Within r2SCAN, B<sub>2</sub>AsBi (#160) (on the lattice of B2AsSb) is found to have a nearest-neighbor distance averaged over all atoms of 2.111 Å and an average nearest-neighbor distance at the 4-coordinate Bi site of 2.248 Å.

Within r2SCAN+SOC, AlGaO<sub>3</sub> (#161) is found to have a calculated direct band gap of 4.829 eV. Experimentally, AlGaO3 (alloy, R-3c) has a band gap of 6.45 eV (film, XPS energy-loss onset).

Li<sub>3</sub>Au<sub>8</sub> (#12) was studied in MS-PBEl (remark: doubtful: it includes the strain energy of another functional's geometry), where its formation energy per atom equals -0.38 eV/atom.

AuSbSn (#166) (on the lattice of CuSbSn) was studied in PBEsol, where its 589 nm reflectivity equals 72.62 %, its 589 nm refractive index equals 2.395, its 589 nm extinction coefficient equals 4.844, its 193 nm refractive index equals 0.827 and its 193 nm extinction coefficient equals 2.100.

Within PET-OMat-S (machine-learned potential), FePtNi<sub>14</sub> (#38) is found to have a formation energy per atom of -0.02 eV/atom.

Within r2SCAN, 3R-LaCuO<sub>2</sub> (+1.6% biaxial strain in the (10-10) plane) (remark: doubtful) is found to have a harmonic average of the effective mass of holes over crystal directions of 2.236 mₑ.

Mo<sub>2</sub>Si (#189) was studied in r2SCAN, where its density of states within about 0.2 eV of the Fermi energy equals 0.592 states/eV per atom.

Li<sub>3</sub>AuZn (#15) (on the lattice of Pd3AuZn) was studied in LDA, where its density of states within about 0.2 eV of the Fermi energy equals 0.334 states/eV per atom.